{"formula": "AsIn₄P₂Sb", "sg": "#115", "case": "biaxially strained by +1.5% in the (001) plane, cell otherwise fixed", "xc": "MACE-MPA-0 (machine-learned potential)", "lowest ω_opt(Γ) (< 0 if imaginary) [cm⁻¹]": 48.11}
{"formula": "lanthanum copper aluminum oxide (La₄CuAlO₈)", "sg": "#12", "xc": "MACE-MPA-0 (machine-learned potential)", "polycrystalline shear modulus in the Voigt-Reuss-Hill approximation [GPa]": 50.60, "VRH Young's modulus [GPa]": 133.3, "Hill-averaged Poisson ratio": 0.317, "isotropic aggregate VP [km/s]": 5.340, "transverse sound velocity vt of the polycrystalline aggregate [km/s]": 2.764, "elastic-constant Debye temperature TD [K]": 383.4}
{"formula": "Zr3NiSi4", "sg": "Pm", "xc": "GGA-PBEsol", "enthalpy of formation [eV/atom]": -0.7}
{"formula": "Sb₂Sn₂Te₅", "sg": "#160", "case": "(0001) in-plane biaxial strain of +2%", "xc": "DFT-LDA", "atomic volume [Å³/atom]": 32}
{"formula": "AlAsPTl", "sg": "#160", "xc": "r²SCAN", "remark": "doubtful: the gap is so narrow that the bands may be inverted", "conduction-band effective mass [m_0]": 0.03}
{"formula": "monoclinic P₂W", "case": "(100) in-plane biaxial strain of +1%", "xc": "PET-OMat-S (machine-learned potential)", "strain energy per atom [meV atom⁻¹]": 3.173, "direction-averaged in-plane stress σip (positive for tension) [GPa]": 3.322}
{"formula": "AsClMn₂", "sg": "#187", "xc": "PBE+rVV10L", "calculated Eg (direct) [eV]": 0.819}
{"formula": "2H-Si₀.₅Ge₀.₅", "xc": "GFN1-xTB (tight binding)", "lowest ω_opt(Γ) (< 0 if imaginary) [cm⁻¹]": 62.07}
{"formula": "BGaSb₂", "sg": "#160", "xc": "GGA-PBEsol", "enthalpy of formation [eV/atom]": 0.3}
{"formula": "InAlS3", "sg": "P63/mmc", "case": "+0.5% uniaxial strain along [11-20]", "xc": "DFT-LDA", "strain energy per atom [meV atom⁻¹]": 0.098, "stress along the uniaxial loading direction (positive for tension) [GPa]": 0.314}
{"formula": "NbSiC2", "sg": "P63mc", "case": "P3m1 order with 50% unlike pairs", "xc": "GGA-PBE", "remark": "doubtful: it includes the strain energy of another functional's geometry", "total energy with respect to the P3m1 configuration with 25% unlike-atom pairs [meV atom⁻¹]": 95.99}
{"formula": "tungsten molybdenum sulfide (W₂MoS₆)", "case": "two-dimensional crystal, +0.5% equibiaxial in-plane strain", "xc": "GGA-PBE", "electron affinity [eV]": 4.2}
{"formula": "BaSrZr2O6", "sg": "I-42m", "xc": "r²SCAN", "conduction-band effective mass [m_0]": 0.70}
{"formula": "rutile MnF2", "sg": "P42/mnm", "measured": "volume 13.10 Å³/atom (diffraction)", "xc": "PBEsol+U", "atomic volume [Å³/atom]": 13}
{"formula": "SrCaTa2O6", "sg": "P4/mmm", "xc": "SevenNet-l3i5 (machine-learned potential)", "enthalpy of formation [eV/atom]": -2.8}
{"formula": "hafnium zirconium nitride (HfZr₂N₃)", "sg": "#187", "xc": "PET-OMAD-S (machine-learned potential)", "lowest ω_opt(Γ) (< 0 if imaginary) [cm⁻¹]": 71.45}
{"formula": "PPbS₃", "case": "two-dimensional crystal, +1% equibiaxial in-plane strain", "xc": "HSE", "electron affinity [eV]": 3.9}
{"formula": "PtMn intermetallic", "sg": "#123", "measured": "a = 2.83, c = 3.665 Å (L1_0, primitive tetragonal cell)", "xc": "GGA-PBEsol", "remark": "doubtful: the run may have ended in a false, metastable or unconverged electronic or spin state", "lattice parameter a [Å]": 2.743, "c lattice constant [Å]": 3.710, "ρ_calc [g/cm^3]": 14.87, "mean nearest-neighbor separation [Å]": 2.684}
{"formula": "Mn₂FeNi intermetallic", "sg": "#99", "xc": "SevenNet-l3i5 (machine-learned potential)", "atomic volume [Å³/atom]": 11}
{"formula": "AlCGaO", "sg": "#186", "xc": "GGA-PBEsol", "elastic stiffness constant C13 [GPa]": 78.19, "elastic stiffness constant C33 [GPa]": 451.3, "elastic stiffness constant C44 [GPa]": 60.83, "Hill-averaged Poisson ratio": 0.286, "isotropic aggregate VP [km/s]": 7.896, "transverse sound velocity vt of the polycrystalline aggregate [km/s]": 4.323}
{"formula": "lithium hafnium molybdenum oxide (Li₂HfMoO₆)", "sg": "#146", "case": "(0001) in-plane biaxial strain of -1.6%", "xc": "GGA-PBEsol", "lattice parameter a [Å]": 5.131, "c lattice constant [Å]": 14.15, "ρ_calc [g/cm^3]": 5.933, "mean nearest-neighbor separation [Å]": 1.926, "shortest center-to-vertex distance in the O coordination polyhedron [Å]": 1.823, "maximum first-shell bond length around oxygen [Å]": 2.100}
{"formula": "TbFe5Al7", "sg": "Imm2", "xc": "GGA-PBE", "atomic volume [Å³/atom]": 14}
{"formula": "indium gallium arsenide (In₃Ga₄As₇)", "sg": "#160", "xc": "GGA-PBE", "atomic volume [Å³/atom]": 26}
{"formula": "calcium tin iodide (Ca₃SnI₈)", "sg": "#156", "case": "(0001) in-plane biaxial strain of -1%", "xc": "rev-vdW-DF2", "calculated bandgap energy [eV]": 2.1}